When NaGdI4 in P2/c is calculated with an estimate of Ce³⁺'s light (PBEsol ΔSCF and a learned potential's force constants), the estimated Stokes shift of the Ce³⁺ emission is 0.15 eV and the estimated FWHM of each of the two Ce³⁺ emission bands at room temperature is 149 meV. When orthorhombic CsSrBr3 (cesium strontium bromide) in Pnma is calculated with an estimate of Ce³⁺'s light (PBEsol ΔSCF and a learned potential's force constants), the estimated Stokes shift of the Ce³⁺ emission is 0.16 eV and the estimated FWHM of each of the two Ce³⁺ emission bands at room temperature is 154 meV. When monoclinic Rb2SrHfO4 in P2/c is calculated with an estimate of Ce³⁺'s light (r2SCAN+U ΔSCF and a learned potential's force constants), the estimated Stokes shift of the Ce³⁺ emission is 0.31 eV and the estimated FWHM of each of the two Ce³⁺ emission bands at room temperature is 234 meV. We ran an estimate of Ce³⁺'s light (PBEsol ΔSCF and a learned potential's force constants) on tetragonal CaGd2Mg2Si3O12 in I41/acd and found that its estimated Stokes shift of the Ce³⁺ emission is 0.27 eV and its estimated FWHM of each of the two Ce³⁺ emission bands at room temperature is 225 meV. We ran an estimate of Ce³⁺'s light (r2SCAN+U ΔSCF and a learned potential's force constants) on cubic Ba3B2N4 (barium nitridoborate) in Pm-3m and found that its estimated Stokes shift of the Ce³⁺ emission is 0.20 eV and its estimated FWHM of each of the two Ce³⁺ emission bands at room temperature is 191 meV. When Ca3Al2Si3O12 in Ia-3d is calculated with an estimate of Ce³⁺'s light (PBEsol ΔSCF and a learned potential's force constants), the estimated Stokes shift of the Ce³⁺ emission is 0.20 eV and the estimated FWHM of each of the two Ce³⁺ emission bands at room temperature is 191 meV. We ran an estimate of Ce³⁺'s light (r2SCAN+U ΔSCF and a learned potential's force constants) on tetragonal Sr2YGa2S6F in P-421m (remark: in a strongly distorted host) and found that its estimated Stokes shift of the Ce³⁺ emission is 0.29 eV and its estimated FWHM of each of the two Ce³⁺ emission bands at room temperature is 216 meV. We ran an estimate of Ce³⁺'s light (PBEsol ΔSCF and a learned potential's force constants) on Sr4CaMgAl4N8 in C2 and found that its estimated Stokes shift of the Ce³⁺ emission is 0.25 eV and its estimated FWHM of each of the two Ce³⁺ emission bands at room temperature is 209 meV.